We ran r2SCAN+rVV10 on the (023) surface of HfTi2N4 (Cmcm) and found that its surface energy σ is 1.98 J/m^2.

When Sr3Ti2O6 (I4/mmm) is calculated with PBEsol+DMFT at 600 K, the percentage of magnetic-ion-derived states at the poorer edge of the DMFT gap E<sub>g</sub>, reported as 0 if E<sub>g</sub> is zero or set by a wide band is 0.00 %.

Experiment gives NdGa3(BO3)4 (R32) a volume of 9.77 Å³/atom (diffraction). When neodymium gallium borate (#146) is calculated with r2SCAN+rVV10, the V/N is 9.7 A^3/atom.

We ran r²SCAN on Th4Ge3Se (I4/mmm) and found that its crystallographic density D<sub>x</sub> is 9.12 g/cm3, its ΔE vs. competing phases is -1 meV per atom, its cohesive energy is 5.93 eV atom⁻¹ and its electronic density of states at the Fermi level N(E<sub>F</sub>) is 0.41 per eV per atom.